{"compound": "FeGaV2", "space_group": "No. 40", "method": "r2SCAN meta-GGA", "volume per atom [Å³ per atom]": 12}
{"compound": "C8H5ClN4", "space_group": "No. 2", "system": "under biaxial strain of +0.5% in the (001) plane", "method": "r2SCAN+D3(BJ)", "me* [m0]": 3.71}
{"compound": "Hg2S2Te3Zn3", "space_group": "No. 160", "system": "[1-100] axis strained uniaxially by +3%", "method": "r2SCAN meta-GGA", "elastic strain energy [meV/atom]": 3.628, "uniaxial stress (+ tensile, − compressive) [GPa]": 1.448}
{"compound": "Ge2Si3Ti5", "space_group": "No. 10", "system": "pressure: 1.5 GPa", "method": "r2SCAN meta-GGA", "volume per atom [Å³ per atom]": 15}
{"compound": "GeSeZn", "space_group": "No. 156", "method": "rev-vdW-DF2", "E_f [eV/atom]": -0.1}
{"compound": "Ag2O4SiZn", "space_group": "No. 7", "system": "under biaxial strain of +1.5% in the (010) plane", "method": "DFT (PBEsol)", "volume per atom [Å³ per atom]": 13, "experiment": "unstrained Ag2O4SiZn (Pc): volume = 12.98 Å³/atom (diffraction)"}
{"compound": "Nb3W5", "space_group": "No. 229", "system": "under biaxial strain of -2.4% in the (001) plane", "method": "HSE06 hybrid DFT", "computed VBM–CBM gap [eV]": 0.0}
{"compound": "Cu3W", "space_group": "No. 139", "method": "WC", "remark": "doubtful: it includes the strain energy of another functional's geometry", "E_f [eV/atom]": 0.4}
{"compound": "CoNi2Pd", "space_group": "No. 123", "method": "MACE-MPA-0 (machine-learned potential)", "single-crystal elastic constant C44 [GPa]": 121.8, "Hill-averaged Poisson ratio": 0.301, "longitudinal sound speed in the polycrystalline material [km s⁻¹]": 5.782, "aggregate shear-wave velocity VS [km s⁻¹]": 3.085, "θD from the mean sound velocity [K]": 445.3}
{"compound": "Ba8Sn3GeP8", "space_group": "P1", "method": "AK13", "computed VBM–CBM gap [eV]": 0.8}
{"compound": "AuCu4Tb", "space_group": "No. 216", "method": "DFT (PBEsol)", "volume per atom [Å³ per atom]": 14}
{"compound": "V2MoSe8", "space_group": "Cmm2", "method": "PET-OMAD-S (machine-learned potential)", "volume per atom [Å³ per atom]": 29}
{"compound": "Mg6SSe6Sn", "space_group": "No. 160", "method": "r2SCAN meta-GGA", "bulk elastic modulus [GPa]": 65}
{"compound": "thiourea phase V (CH4N2S)", "system": "pressure: 8 GPa", "method": "SG4", "me* [m0]": 1.13}
{"compound": "Co2Pt", "space_group": "No. 164", "system": "under biaxial strain of +1% in the (0001) plane", "method": "r2SCAN meta-GGA", "total magnetic moment per atom [μB per atom]": 1.4}
{"compound": "HgK2Se4Ti", "space_group": "No. 121", "method": "DFT (PBEsol)", "me* [m0]": 1.93}
{"compound": "AlOCl", "system": "sheet, on the lattice of VOCl", "method": "r2SCAN meta-GGA", "valence band maximum below the vacuum level [eV]": 8.5}
{"compound": "CaTiPb2O6", "space_group": "P4mm", "method": "GLLB-SC", "hole effective mass mh* harmonically averaged over directions [m0]": 0.866}
{"compound": "nickel monosilicide (NiSi)", "space_group": "No. 59", "method": "r2SCAN meta-GGA", "DOS within ~0.2 eV of EF [states/eV per atom]": 0.258, "average Fermi velocity [10⁵ m/s]": 6.174}
{"compound": "C5H4Br2OS2", "space_group": "No. 15", "system": "pressure: 4 GPa", "method": "r2SCAN+D3(BJ)", "computed VBM–CBM gap [eV]": 2.3}
{"compound": "Au3Cu", "space_group": "Pmmn", "method": "DFT (PBEsol)", "volume per atom [Å³ per atom]": 16, "experiment": "Au3Cu (Pm-3m): volume = 17.07 Å³/atom (diffraction)"}
{"compound": "Sc2Ni2S7", "space_group": "Fd-3m", "method": "r2SCAN meta-GGA", "volume per atom [Å³ per atom]": 17}
{"compound": "Cd12Gd3Y", "space_group": "No. 187", "method": "PET-OMat-S (machine-learned potential)", "remark": "without LO-TO splitting", "maximum zone-center phonon frequency (no LO-TO splitting) [cm-1]": 146}
{"compound": "FeSnAl", "space_group": "I4mm", "method": "PET-OMat-S (machine-learned potential)", "volume per atom [Å³ per atom]": 16}
{"compound": "rocksalt magnesium sulfide", "method": "DFT (PBEsol)", "remark": "without LO-TO splitting", "maximum zone-center phonon frequency (no LO-TO splitting) [cm-1]": 245, "experiment": "highest zone-centre phonon = 240 cm⁻¹ (infrared spectroscopy)"}
{"compound": "Al6CoCuPt4", "space_group": "No. 139", "system": "under biaxial strain of +1% in the (001) plane, other dimensions fixed", "method": "TASK", "DOS within ~0.4 eV of EF [states/eV per atom]": 0.311}
{"compound": "hexagonal-diamond Ge", "space_group": "P63/mmc", "system": "+3% biaxial strain in the (11-20) plane", "method": "MS-PBEl", "remark": "doubtful: the result may have an error that comes from the set-up or the analysis", "elastic strain energy [meV/atom]": 24.39}
{"compound": "AsNb9O25", "space_group": "No. 85", "system": "+3% axial strain along [110] at fixed cross-section", "method": "HSE06 hybrid DFT", "remark": "doubtful", "me* [m0]": 1.14}
{"compound": "Ca2HSb", "space_group": "No. 129", "method": "rSCAN", "computed direct band gap [eV]": 1.544}
{"compound": "Li3UO4", "space_group": "Pmmm", "method": "PBEsol+U+SOC", "total magnetic moment per atom [μB per atom]": 0.1}
{"compound": "ZrCo5", "space_group": "F-43m", "method": "optB86b-vdW", "volume per atom [Å³ per atom]": 12}
{"compound": "AgCu3Ru2", "space_group": "No. 38", "method": "HSE06 hybrid DFT", "DOS within ~0.2 eV of EF [states/eV per atom]": 0.614}